ZnAl2Se4 (zinc aluminum selenide) (I-4) (-2% uniaxial strain along [001]) was studied in DFT (PBE), where its calculated band gap equals 2.12 eV. Experimentally, unstrained ZnAl2Se4 (I-4) has a band gap of 3.52 eV (13 K, optical energy gap).
Zr4ZnPbC2 (zirconium zinc lead carbide) (P-6m2) was studied in MACE-MPA-0 (machine-learned potential), where its shear modulus (Hill average) equals 57.17 GPa, its Young's modulus (Hill average) equals 145.9 GPa, its elastic constant C11 equals 219.8 GPa, its elastic constant C12 equals 92.68 GPa, its elastic constant C13 equals 58.41 GPa and its elastic constant C33 equals 149.1 GPa.
HfZrO4 (hafnium zirconium oxide) (Pmmn) was studied in optB88-vdW (remark: doubtful: it includes the strain energy of another functional's geometry), where its formation energy equals -3.79 eV/atom.
CrFeCo4Ge2 (chromium iron cobalt germanide) (R-3m) was studied in DFT (PBE), where its largest spin moment on one atom equals 2.838 μB.
Within DFT (r2SCAN), MgZnO2 (magnesium zinc oxide) (P4/mmm) is found to have an energy relative to the R-3m order of -2.256 meV/atom.
Ge1 N2 Sn1 (Ima2) (-0.5% biaxial strain in the (001) plane) was studied in SCAN, where its calculated band gap equals 0.92 eV.
Within PBE+U, Bi4 Co3 F6 O6 (P1) is found to have a largest spin moment on one atom of 2.760 μB.
MgNd (P4/mmm) (-2% biaxial strain in the (001) plane) was studied in DFT (r2SCAN), where its volume equals 30.8 Å³/atom. As measured, unstrained MgNd (Pm-3m) has a volume of 29.23 Å³/atom (diffraction).
Within EAM (force field), the Zr-Co-Cu compound Zr2CoCu (Pm) (remark: doubtful: it relaxed to a cell whose proportions differ from the given one's by over 8%; without LO-TO splitting) is found to have a highest zone-center phonon frequency of 268 cm-1.
As4 Cd4 Co4 La1 Y1 (Pm) was studied in DFT (PBE), where its calculated band gap equals 0.00 eV.
FeNiO2 (iron nickel oxide) (C2/m) (-0.5% uniaxial strain along [010]) was studied in DFT (LDA) (remark: doubtful: the average over energy may be far from the value at the Fermi level itself, and can even change the other way), where its density of states within about 0.4 eV of the Fermi level equals 0.796 states/eV per atom.
AgBiO2 (silver bismuth oxide) (P4mm) (at 1.5 GPa) was studied in DFT (PBEsol), where its lattice constant a equals 4.033 Å, its density equals 9.957 g/cm³, its mean distance to the nearest neighbour equals 2.275 Å, its shortest distance from Ag to its first shell of neighbours equals 2.306 Å, its longest distance from Ag to its first shell of neighbours equals 2.306 Å and its change in volume equals -2.528 %.